ZnBeO2 (I-42d) | DD-r2SCANH with spin-orbit coupling | theoretical energy band gap 6.0 eV
MoAs₂O₇ (P2₁/c) | HSE06 | theoretical energy band gap 3.8 eV
Hf2CuN (Cmcm) | HSE06 | theoretical energy band gap 0.0 eV
Tl₄ZrS₄ (P1̄) | HSE06 | theoretical energy band gap 2.1 eV
Zr3Ti2Si3 (P63/mcm) | r2SCAN | theoretical energy band gap 0.0 eV
HfGeSe (P4/nmm) | r2SCAN | theoretical energy band gap 0.0 eV
Cd₃₁CoO₁₆Te₁₆ (C2) | HSE06 | theoretical energy band gap 0.4 eV
MoSi8As7S8 (P1) | HSE06 | theoretical energy band gap 1.4 eV
ordered Gd₃Ga₀.₈₇₅Al₀.₁₂₅O₆ (Cm) | HSE06 | theoretical energy band gap 5.3 eV
Zn₂TaN₃ (Cmc2₁) | HSE06 | theoretical energy band gap 3.6 eV [lab value: Zn2TaN3 (alloy, P63mc): band gap = 2.4 eV (film, UV-Vis absorption)]
BaMg₂Sb₂ (P3̄m1) | HSE06 with spin-orbit coupling | theoretical energy band gap 1.1 eV
chalcopyrite ZnSiAs2 (I-42d) | DD-r2SCANH with spin-orbit coupling | theoretical energy band gap 1.8 eV [lab value: band gap = 1.7 eV]
lacunar spinel GaNb₄Se₈ | r2SCAN | theoretical energy band gap 0.0 eV [lab value: band gap = 0.12 eV (cubic lacunar spinel (high-temperature phase), single crystal, four-probe dc resistivity)]
PbTi₂O₆ (C2/m) | DD-r2SCANH with spin-orbit coupling | theoretical energy band gap 2.5 eV
Zn₂BeTe₃ (Cc) | HSE06 | theoretical energy band gap 2.8 eV
InSiS3 (P-31m) | HSE06+D3 | theoretical energy band gap 2.1 eV
NaGdF₄ (P1) | HSE06 | theoretical energy band gap 9.5 eV
Rb₂Hg₃Br₈ (C2/m) | HSE06 | theoretical energy band gap 3.5 eV
Ba₃MoN₄ (Pbca) | HSE06 | theoretical energy band gap 2.8 eV
C₄O₂S₄ (P2₁/c), start: r²SCAN | GW (G0W0 from r2SCAN) | theoretical energy band gap 4.5 eV
BaCdOTe (P4/nmm) | HSE06+D3 | theoretical energy band gap 0.4 eV
ordered Mg₀.₂₅Zn₀.₇₅Te (P4̄m2) | G0W0 with spin-orbit coupling | theoretical energy band gap 2.6 eV [lab value: Mg0.25Zn0.75Te (alloy, F-43m): band gap = 2.4 eV (UV-vis-NIR transmittance)]
Li4As2O7 (P-1) | DD-r2SCANH with spin-orbit coupling | theoretical energy band gap 8.4 eV
Ba₂Sc₂O₅ (Ima2) | an optimally tuned hybrid with spin-orbit coupling | theoretical energy band gap 4.9 eV